First-principles data

compound, symmetry, case, experiment, theory, remark, net spin moment [μB/atom]
Ti4V2Ag3O13, C2/m, -, -, PBE+U, -, 0.14
orthorhombic AuMn2VO4, Pmmm, -, -, LDA (VWN), -, 1.32
rhombohedral RhCo, R-3m, uniaxially strained by +1.6% along [0001], -, PBEsol, -, 1.08
tetragonal Mn6FeNi7, P4/mmm, (001) in-plane biaxial strain of -3%, -, PW91, -, 2.16
cubic neodymium ferrite (NdFeO3), Pm-3m, -, -, PBEsol, not the ground state, 1.20
pyrochlore Y2Mn2O7, -, FM ordering, "Y2Mn2O7 (Fd-3m): saturation moment per atom = 0.4818 μB (powder, 5 K, magnetization versus field)", HSE06, -, 0.55
monoclinic Pb2MnNbO6, P21/m, -, -, PBE+U, -, 0.40
orthorhombic RbNa2CoO3, Pmmn, -, -, r2SCAN, -, 0.00
tetragonal Pd4FePt3, I4/mmm, -, -, r2SCAN, -, 0.75
hexagonal FeCo9, P-6m2, uniaxially strained by +1.5% along [1-100], -, PBEsol, -, 1.68
trigonal Y2Fe12P7, P-3, -, -, PBE, -, 0.26
rhombohedral Sb2RuFeO6, R3, -, -, r2SCAN, -, 0.41
hexagonal dimanganese phosphide (Mn2P), P-62m, FM ordering, -, LAK, -, 1.74
trigonal FeCoNi, P3m1, +3.6% shear deformation between [0001] and [1-100], "unstrained Fe0.333Co0.333Ni0.333 (alloy, Fm-3m): saturation moment per atom = 1.702 μB (5 K, SQUID magnetometry)", RPBE, -, 1.64
tetragonal BaMn2SnO6, P4/mmm, under 3 GPa pressure, -, LDA, -, 0.59
orthorhombic manganese silicon nitride (MnSiN2), Pna21, (010) in-plane biaxial strain of +1%, -, PBE0, -, 0.00
rhombohedral ordered VS1.75Se0.25, R3m, -, -, PBEsol, -, 0.22
cubic Mn3Ga, Pm-3n, uniaxially strained by +0.5% along [111], "unstrained Mn3Ga (D022, I4/mmm): saturation moment per atom = 0.26 μB", r2SCAN, -, 2.89
Sr2IrO4, I4/mmm, on the lattice of Sr2HfO4, "unstrained Sr2IrO4 (I41/acd): saturation moment per atom = 0.0071 μB (polycrystal, 5 K, weak ferromagnet, moment at 70 kOe, vibrating sample magnetometer)", PBE, -, 0.12
tetragonal Ca4Sc2Mn2O11, P4/mmm, -, -, HSEsol, not the ground state, 0.32
triclinic KV4Mn3O12, P1, -, -, PBE+U, -, 0.90
cubic potassium hexafluoromolybdate(III) (K3MoF6), Fm-3m, under 5 GPa pressure, -, HSE06@PBE, -, 0.30
monoclinic double perovskite Sr2NiTeO6, -, -, -, PBEsol, -, 0.20
rhombohedral manganese monoselenide (MnSe), R-3m, same cell size and shape as MnS, -, PBE, -, 0.00
MoReTe4, P-6m2, -, -, WC, -, 0.08
cubic Sr2HfFeO6, Fm-3m, (001) in-plane biaxial strain of +1.6%, -, LDA, -, 0.20
Fe2CoNi, P4/mmm, -, -, LDA, -, 1.61
NaV2O4, Pmmn, -, -, PBE+U, -, 0.43
tetragonal TlLiNiF4, I4mm, -, -, PBEsol, -, 0.29
MnPdGe, P-62m, spins ferromagnetic, "MnPdGe (P-62m): saturation moment per atom = 1.167 μB (powder, 6 K, saturation magnetization)", WC, -, 1.11
V2Fe3C2, C2/c, -, -, PBE, -, 0.00
trigonal CoZnO2, P3m1, "P3m1-ordered, unlike-pair fraction 50%", -, PBE+U, -, 0.75